Crystal; Space group; System; lab value; Theory; Volume [Å³/atom]
VHfCN; I-4m2; -; -; r²SCAN; 10.6
MgCr2O4; Cmc21; -0.5% [001] uniaxial strain; unstrained MgCr2O4 (Fd-3m): volume 10.32 Å³/atom (293 K, diffraction); GGA-PBE; 9.5